formula  symmetry  case  theory  remark  result  expt.
Cu2TeI6  R-3  -  DFT-LDA  -  volume 32.3 Å³/atom  -
PdNi2Ga  P4/mmm  -  r2SCAN meta-GGA  -  net moment 0.23 μB/atom  -
In4NP2As  #160  pressurized to 2 GPa  DFT (PBEsol)  -  density of states within about 0.2 eV of the Fermi level 0.083 states/eV per atom  -
La2PtCu  Amm2  -2.4% biaxial strain in the (100) plane  r2SCAN meta-GGA  -  lowest optical phonon at the zone centre (negative if imaginary) 70.93 cm⁻¹  -
Y2ScInN4  P4/mmm  -1% biaxial strain in the (001) plane  DFT (PBEsol)  -  energy relative to the unstrained cell 3.368 meV/atom; mean in-plane stress, positive in tension -3.996 GPa  -
Sc2ZnGeO6  #146  +1.8% shear, axes [11-20] and [1-100]  r2SCAN meta-GGA  -  energy relative to the unstrained cell 0.842 meV/atom; shear stress 1.389 GPa  -
TiNBr  #166  under uniaxial strain of -3% in the [11-20] direction  optB88-vdW  without LO-TO splitting  top optical phonon 604 cm-1  -
Sr2LuBiO6  C2/m  -  SevenNet-0 (machine-learned potential)  -  bulk modulus 116 GPa  -
TiN  P63/mmc  -  TPSS  -  volume 11.3 Å³/atom  TiN (Fm-3m): volume = 9.51 Å³/atom (diffraction)
ordered Ba0.5Ca0.5Si2  #119  -  PET-OMat-S (machine-learned potential)  -  shear modulus (Hill average) 35.29 GPa; Young's modulus (Hill average) 87.62 GPa; elastic constant C11 92.23 GPa; elastic constant C12 29.62 GPa; elastic constant C13 30.12 GPa; elastic constant C33 157.4 GPa  -
Mo2AlC  #166  -  DFT-LDA  -  volume 13.0 Å³/atom  -
Sc2InAl2GaN6  #6  -  r2SCAN+D3(BJ)-ATM  -  volume 10.2 Å³/atom  -
HfNbMo2  #6  -  DFT (PBEsol)  without LO-TO splitting  top optical phonon 222 cm-1  -
Ga2AsSb  R-3m  -  PET-OMAD-S (machine-learned potential)  -  volume 20.9 Å³/atom  -
orthorhombic perovskite MgTiO3  Pnma  -  HSE06 hybrid DFT  -  volume 9.8 Å³/atom  MgTiO3 (R-3): volume = 10.26 Å³/atom (diffraction)
LiTaO2  #194  -  r2SCAN meta-GGA  -  volume 9.5 Å³/atom  -
TaRu3  I4/mmm  -  r2SCAN+SOC  -  calculated band gap 0.00 eV  -
Cu2InMnSe4  #121  -  DFT (PBEsol)  -  energy of formation -0.32 eV/atom  -
Sr4GeTeI2  P2/m  -  PBEsol+D3(BJ)  -  calculated band gap 0.00 eV  -
ZrPdGa  Cm  -  SG4  -  density of states within about 0.4 eV of the Fermi level 0.697 states/eV per atom  -
RhPdZnGa  #99  -  DFT-LDA  -  energy of formation -0.63 eV/atom  -
Pb3Sc4O9  R-3  -  evGW@r2SCAN  -  calculated band gap 3.23 eV  -
PB3O6  #5  -  DFT (PBEsol)  -  lowest optical phonon at the zone centre (negative if imaginary) -58.42 cm⁻¹; mean electronic relative permittivity 3.138; long-wavelength refractive index (mean over directions) 1.771  -
CdZn7S5Se3  P3m1  -  AM05  -  hole mass (harmonic mean over directions) 0.451 m_e  -
Ni2CuIn  #139  -  HSE06 hybrid DFT  -  density of states within about 0.2 eV of the Fermi level 0.240 states/eV per atom; mean Fermi velocity 9.933 10⁵ m/s  -
CsCdTlCl6  #149  -  rev-vdW-DF2  doubtful  hole mass (harmonic mean over directions) 7.275 m_e  -
Heusler ZrAu2In  Fm-3m  -  HSE06 hybrid DFT  -  volume 19.3 Å³/atom  volume = 19.05 Å³/atom (diffraction)
gamma-Sr2GeSe4  -  under biaxial strain of -0.75% in the (001) plane  DFT (PBEsol)  without LO-TO splitting  top optical phonon 278 cm-1  -
Mg2Al2S3Te2  P-3m1  -  HSE06+D3  -  calculated band gap 3.03 eV  -
CaMnBr4Cl2  #5  -  r2SCAN+rVV10  -  net moment 0.38 μB/atom  -
ordered Cd0.8Zn0.2S0.2Te0.8  #160  -  r2SCAN meta-GGA  -  hole mass (harmonic mean over directions) 0.235 m_e  -
WTa2VC3  #160  -  DFT (PBEsol)  without LO-TO splitting  top optical phonon 716 cm-1  -